First-principles data

crystal & space group & case & functional & remark & result & expt. \\
\hline
NbNi3 & Fmmm & - & HSE & - & volume 12 Å³/atom & NbNi3 (Pmmn): volume = 12.32 Å³/atom (diffraction) \\
Ba2IrNiO6 & Fm-3m & +1% biaxial strain parallel to (001) & HSE & - & volume 13 Å³/atom & - \\
Mg2BrI3 & Pm & +3% uniaxial strain along [010], other dimensions held & HSE06+D3 & - & theoretical smallest direct gap 4.486 eV; energy relative to the unstrained cell 4.078 meV/atom; uniaxial stress, positive in tension 1.286 GPa & - \\
LaNbO4 & Cmc2_1 & - & HSE06+BSE & doubtful & binding energy of the lowest direct exciton 0.658 eV; energy of the lowest bright exciton 4.143 eV; refractive index at 589 nm with excitons 2.263 & LaNbO4 (C2/c): refractive index = 2.105 (at 589 nm, middle principal value) \\
La2InSn & P4/mmm & lattice parameters set to La2InGa values & HSE & - & theoretical band gap 0.0 eV & - \\
Li2GeMoN4 & I-4 & -1% biaxial strain parallel to (001) & TASK & - & theoretical band gap 2.4 eV & - \\
In4As3Bi & P-43m & - & revPBE0 & - & theoretical band gap 0.4 eV & - \\
Ag6AsPS8 & Pm & - & HSE & - & mean distance from P to its 4 nearest neighbours 2.058 Å; mean distance from As to its 4 nearest neighbours 2.184 Å & - \\
Rb2Li2ThO4 & C2/m & - & r²SCAN & - & volume 16 Å³/atom & - \\
CsHgBiF6 & P3 & - & evGW@r²SCAN & - & theoretical smallest direct gap 6.380 eV & - \\
ordered Mg0.75Zn0.25Se & Amm2 & - & r²SCAN+SOC & doubtful: it includes the strain energy of another functional's geometry & formation energy -1.3 eV/atom & - \\
CeCuGe & P6_3/mmc & +1.6% biaxial strain parallel to (0001) & HSE & - & net magnetic moment 0.3 μB/atom & unstrained CeCuGe (P63/mmc): saturation moment per atom = 0.4 μB (powder, 4.2 K, magnetization to 35 T extrapolated to zero field) \\
Ta2Ge & I4/mcm & - & vdW-DF-C09 & - & volume 17 Å³/atom & - \\
TiRh7 & Fm-3m & +2% biaxial strain parallel to (001) & GGA-PBEsol & - & lowest optical phonon at the zone centre (negative if imaginary) 110.1 cm⁻¹ & - \\
ZnCuAg4 & C2/m & - & r²SCAN & - & formation energy 0.0 eV/atom & - \\
ZrV5W2 & I4/mmm & - & r²SCAN & - & volume 15 Å³/atom & - \\
Ni4Ag & R-3m & - & GGA-PBEsol & - & density 9.692 g/cm³; mean distance to the nearest neighbour 2.454 Å; lattice constant a 2.564 Å; lattice constant c 30.94 Å; mean distance from the Ni site to its 12 nearest neighbours 2.532 Å & - \\
HfZrCSe & R3m & on the lattice of HfZrCS & GGA-PBEsol & - & density of states within about 0.2 eV of the Fermi level 0.097 states/eV per atom; Drude plasma energy (mean over directions) 1.575 eV; Drude plasma energy (in the basal plane) 1.723 eV; Drude plasma energy (along c) 1.226 eV; resistivity times mean free path, ρλ (mean over directions) 94.15 10⁻¹⁶ Ω m²; resistivity times mean free path, ρλ (in the basal plane) 79.62 10⁻¹⁶ Ω m² & - \\
Ti2Ru3Sb2 & R3m & - & PET-MAD-S 1.6 (machine-learned potential) & - & formation energy -0.6 eV/atom & - \\
Y3InS6 & R3 & - & WC & - & volume 24 Å³/atom & - \\
Hg6S5Se & C222 & - & GGA-PBEsol & - & bulk modulus 59 GPa & - \\
ordered SrSe0.5Te0.5 & P4/mmm & - & LDA+SOC & doubtful: it includes the strain energy of another functional's geometry & formation energy -1.9 eV/atom & - \\
brownmillerite Sr2In2O5 & - & -1% uniaxial deformation along [001] & GGA-PBEsol & doubtful & mean electronic relative permittivity 4.313; long-wavelength refractive index (mean over directions) 2.077 & - \\
Cu3AgCl4 & I-42m & +1.6% biaxial strain in the (001) plane & GW (G₀W₀@HSE06) & - & theoretical smallest direct gap 2.447 eV & - \\